rev-vdW-DF2 run on TiSnS2Se2 (#156) finished: volume = 22.7 Å³/atom
SevenNet-0 (machine-learned potential) run on Co3NiC2 (cobalt nickel carbide) (#6) finished: bulk modulus = 271 GPa
PBEsol run on MgZnSi2As4 (#82), uniaxial strain ∥ [110]: -1.2% finished: hole mass (harmonic mean over directions) = 0.188 m_e, energy relative to the unstrained cell = 0.912 meV/atom, uniaxial stress, positive in tension = -1.066 GPa
GFN1-xTB (tight binding) run on GaB3N2P2 (#44), (010) in-plane biaxial strain of -0.8% finished: lowest optical phonon at the zone centre (negative if imaginary) = -63.67 cm⁻¹
revPBE run on Y-Ag-Mg-Sn compound Y2Ag2MgSn (#156) finished: volume = 24.7 Å³/atom
GW (G0W0 from PBEsol) run on HfSiO4 (hafnium orthosilicate) (#65) finished: calculated smallest direct gap = 3.682 eV
LDA run on TiHfO4 (titanium hafnium oxide) (#65), (001) in-plane biaxial strain of +0.8% finished: hole mass (harmonic mean over directions) = 2.089 m_e, energy relative to the unstrained cell = 1.609 meV/atom, mean in-plane stress, positive in tension = 3.219 GPa
PBEsol+D3 run on Hg2SSe (#115), (001) in-plane biaxial strain of +1% finished: calculated band gap = 0.00 eV
PBE run on PdGe (Pmma) finished: density = 8.159 g/cm³, mean distance to the nearest neighbour = 2.555 Å, lattice constant a = 2.924 Å, lattice constant b = 3.609 Å, lattice constant c = 6.906 Å, mean distance from the Pd site to its 6 nearest neighbours = 2.646 Å
PBE+D3(BJ) run on AlCl3 (C2/m), -1.2% biaxial strain in the (001) plane finished: hole mass (harmonic mean over directions) = 1.574 m_e, energy relative to the unstrained cell = 1.966 meV/atom, mean in-plane stress, positive in tension = -1.195 GPa
PET-OMAD-S (machine-learned potential) run on ScGaAl2N4 (Pm), +1.8% shear strain between [001] and [010] finished: energy relative to the unstrained cell = 0.831 meV/atom, shear stress = 1.265 GPa
PBE run on Hf2VMoN4 (hafnium vanadium molybdenum nitride) (#99) (remark: not the ground state) finished: formation energy = -1.13 eV/atom
PBEsol run on NaLiMo2O4 (C2/m) finished: shortest distance from O to its first shell of neighbours = 2.043 Å, longest distance from O to its first shell of neighbours = 2.398 Å
SevenNet-0 (machine-learned potential) run on SnGeSi2O8 (C2), -1.6% uniaxial strain along [100] finished: energy relative to the unstrained cell = 0.418 meV/atom, uniaxial stress, positive in tension = -0.484 GPa
PBE run on TiV2NbO8 (titanium vanadium niobium oxide) (#12), biaxially strained by +1% in the (010) plane, cell otherwise fixed finished: calculated band gap = 0.00 eV
rigid-ion Morse (force field) run on FeAlO3 (R32), at 4 GPa (remark: without LO-TO splitting) finished: highest zone-center phonon frequency = 907 cm-1
PBE+D3 run on wurtzite cadmium(II) oxide, (11-20) in-plane biaxial strain of +2% finished: volume = 16.9 Å³/atom; vs experiment: unstrained CdO (Fm-3m): volume 12.94 Å³/atom (diffraction)
r2SCAN run on Sr3V2O8 (R-3m) finished: calculated smallest direct gap = 4.248 eV; vs experiment: optical gap 3.85 eV (rhombohedral, fundamental absorption boundary, optical absorption)
PBE run on Fe-Co-Pt compound Fe4CoPt3 (#139), (001) in-plane biaxial strain of +1.2% finished: density of states within about 0.2 eV of the Fermi level = 0.876 states/eV per atom, spin polarisation near the Fermi level = -61.90 %, largest spin moment on one atom = 2.870 μB, mean in-plane stress, positive in tension = 2.441 GPa
PBEsol run on VIrSi2 (vanadium iridium silicide) (#26) finished: density = 9.407 g/cm³, mean distance to the nearest neighbour = 2.344 Å, lattice constant a = 3.903 Å, lattice constant b = 4.539 Å, lattice constant c = 5.965 Å, mean distance from the V site to its 7 nearest neighbours = 2.518 Å
LDA run on Cu (Fm-3m) finished: density of states within about 0.2 eV of the Fermi level = 0.297 states/eV per atom, mean Fermi velocity = 10.95 10⁵ m/s
PBEsol run on Ba-Al compound BaAl4 (#139) finished: lattice constant a = 4.527 Å, lattice constant c = 11.24 Å, density = 3.534 g/cm³, mean distance to the nearest neighbour = 2.840 Å, shortest distance from Al to its first shell of neighbours = 2.663 Å, longest distance from Al to its first shell of neighbours = 2.704 Å; vs experiment: a = 4.53 Å (tetragonal), density 3.54 g/cm³ (X-ray density)
PET-OMat-S (machine-learned potential) run on Mg3Ag2Se4 (magnesium silver selenide) (#215) finished: lowest optical phonon at the zone centre (negative if imaginary) = 36.14 cm⁻¹
LDA run on 3R-molybdenum disulphide (#160), uniaxial strain ∥ [11-20]: +3.6% (remark: without LO-TO splitting) finished: highest zone-center phonon frequency = 464 cm-1; vs experiment: unstrained MoS2 (P63/mmc): highest zone-centre phonon 470 cm⁻¹ (300 K, infrared reflectivity)
PBEsol run on marcasite-type ruthenium diantimonide, (001) in-plane biaxial strain of -2% finished: lowest optical phonon at the zone centre (negative if imaginary) = 88.98 cm⁻¹
PBE run on kagome LuMn6Sn6 finished: density of states within about 0.4 eV of the Fermi level = 0.571 states/eV per atom, spin polarisation near the Fermi level = -17.12 %, largest spin moment on one atom = 2.330 μB; vs experiment: ordered moment 2.14 μB (for Mn, 2 K, neutron diffraction)
PBEsol run on SnGeSe4 (Cmmm) (remark: doubtful: it includes the strain energy of another functional's geometry) finished: formation energy = -0.04 eV/atom
rev-vdW-DF2 run on pyrochroite H2MnO2 (remark: not the ground state) finished: calculated band gap = 0.53 eV
PET-OMAD-S (machine-learned potential) run on W-Mo-Al compound WMoAl10 (#149), strained +3.38% in shear between [11-20] and [1-100] finished: energy relative to the unstrained cell = 4.798 meV/atom, shear stress = 3.126 GPa
RPBE run on CoIrSi2 (cobalt iridium silicide) (#123) finished: density of states within about 0.2 eV of the Fermi level = 0.694 states/eV per atom, mean Fermi velocity = 3.494 10⁵ m/s
GFN1-xTB (tight binding) run on Ge8Si7C (#8), at a pressure of 6 GPa finished: density of states within about 0.4 eV of the Fermi level = 0.096 states/eV per atom
LDA run on Zn4S3Se (P3m1), +1% uniaxial strain along [0001] finished: hole mass (harmonic mean over directions) = 0.354 m_e, energy relative to the unstrained cell = 0.567 meV/atom, uniaxial stress, positive in tension = 1.262 GPa